DFT results

Calculations on Ca2Nb2O7 in Cmc21 (on the lattice of Sr2Nb2O7) with r2SCAN yield a calculated minimum direct band gap of 3.624 eV.

With DD-r²SCANH, we obtain for YScIn2N4 in C2/m a calculated minimum direct band gap of 3.257 eV.

With PBEsol, we obtain for KLiSnS2 in C2/m (at 3 GPa) a calculated minimum direct band gap of 1.692 eV.

Calculations on wurtzite boron nitride (uniaxially strained by +2.4% along [11̄00], zero transverse strain) with B3LYP yield a calculated minimum direct band gap of 9.882 eV. Experiment gives BN (hexagonal (h-BN), P63/mmc) a smallest direct gap of 6.4 eV (film, 300 K, photocurrent spectroscopy).